Simulation summary

Within MGGAC, Te substituting for Br in a sheet of CuC2NH2Br (25% Te) (remark: doubtful) is found to have an electron affinity of 4.35 eV.
A (11-20)-oriented slab of ordered Ba0.8Ca0.2Te (approx. thickness: 10 Å, orientation: {110} (parent cubic basis)) was studied in GGA-PBEsol, where its electron affinity equals 2.62 eV.
A sheet of ZrPt2Se5Te in Cm (3 layers) was studied in HSE06+D3 (remark: doubtful), where its electron affinity equals 4.30 eV.
A sheet of BiScTe3 in R3m (2 layers) was studied in r²SCAN+D3(BJ) (remark: doubtful), where its electron affinity equals 5.21 eV.
Within r²SCAN+rVV10, a 2D slab of ZrPtSSe3 in Cm, monoclinic (1 layer thick) (remark: doubtful) is found to have an electron affinity of 4.83 eV.
A 2D slab of Hf4ZrS4Se6 in Cm, monoclinic (thickness of 2 layers) was studied in rVV10, where its electron affinity equals 5.23 eV.
Within rev-vdW-DF2, the (110) facet of lead hafnate (PbHfO3) in C2/m, monoclinic (14.9 Å thick film) is found to have an electron affinity of 2.52 eV.
Within HSE, the (100) facet of SrIn2I4 in C2/m, monoclinic (12.2 Å thick film) is found to have an electron affinity of 2.98 eV.
Within HSE12, a 2D slab of In2Po5 in C2/m, monoclinic (1 layer thick) is found to have an electron affinity of 3.45 eV.
A 2D slab of scandium(III) selenide (Sc2Se3) in P-3m1, trigonal (thickness of 3 layers) was studied in r²SCAN+D3(BJ), where its electron affinity equals 5.00 eV.
Within vdW-DF3-opt1, a 2D slab of In2PbF4 in I4/mmm, tetragonal (thickness of 3 layers) is found to have an electron affinity of 3.54 eV.
Within HSE, the (110) facet of HgGeSe in Pmn2_1, orthorhombic (13.3 Å thick film) is found to have an electron affinity of 4.42 eV.
The (010) facet of InGa2AsSb2 in Cm, monoclinic (4.3 Å thick film) was studied in DFT-LDA, where its electron affinity equals 3.88 eV.
The (010) facet of AcCN2F in P2_1/m, monoclinic (8.2 Å thick film) was studied in mBEEF, where its electron affinity equals 1.26 eV.
The (100) facet of ordered CdS0.2Se0.8 in I-4, tetragonal (4.8 Å thick film) was studied in vdW-DF2, where its electron affinity equals 4.53 eV.
A 2D slab of thallium oxychloride (TlOCl) in Pmmn, orthorhombic (thickness of 3 layers) was studied in HSE06+D3, where its electron affinity equals 6.31 eV.
The (11-20) facet of lead telluride (PbTe) in P6_3/mmc, hexagonal (11.2 Å thick film) was studied in HSE, where its electron affinity equals 4.26 eV. In experiments on PbTe (Fm-3m), the electron affinity is 4.6 eV (photoemission).
The (010) surface of SnSi8C in Cm (3.7 Å film) was studied in HSE, where its electron affinity equals 4.23 eV.
The (010) facet of PbCdSnTe3 in Imm2, orthorhombic (6.3 Å thick film) was studied in r²SCAN, where its electron affinity equals 3.94 eV.
A 2D slab of Ge2Si10H3 was studied in sX-LDA, where its electron affinity equals 3.86 eV.
Within HSE, the (010) facet of Na2US3 in C2/m, monoclinic (11.9 Å thick film) is found to have an electron affinity of 3.28 eV.
The (001) facet of BaHfSe3 in Cmcm, orthorhombic (13.0 Å thick film) was studied in HISS, where its electron affinity equals 3.49 eV.
Within r²SCAN+rVV10, a 2D slab of NbO2I in Pnma, orthorhombic (thickness of 2 layers) is found to have an electron affinity of 4.81 eV.
A 2D slab of Sb2S2Te in R-3m, rhombohedral (thickness of 2 layers) was studied in HSE06+D3, where its electron affinity equals 4.74 eV.
The (110) facet of Pb2Ti3O8 in C2/m, monoclinic (10.6 Å thick film) was studied in LDA+U, where its electron affinity equals 2.96 eV.
The (010) surface of Cd2ZnSe3 in Imm2 (18.9 Å film) was studied in r²SCAN, where its electron affinity equals 4.36 eV.
The (10-10) facet of Rb2LiTiCl6 in P-3m1, trigonal (6.0 Å thick film) was studied in r²SCAN, where its electron affinity equals 3.28 eV.
Within HSE12s, the (001) facet of rock-salt lead polonide (9.9 Å thick film) is found to have an electron affinity of 3.90 eV.
Within GGA-PBEsol, a 2D slab of HfSnPtSe6 is found to have an electron affinity of 4.85 eV.
Within PBEsol+U, the (001) surface of wolframite-type InVO4 in P2/c (7.4 Å film) is found to have an electron affinity of 4.69 eV.
Within vdW-DF-cx, a sheet of MgWO4 in C2/c (1 layer) is found to have an electron affinity of 4.09 eV.
The (101) facet of PoGa2Se4 in I4/m, tetragonal (9.7 Å thick film) was studied in TASK, where its electron affinity equals 3.90 eV.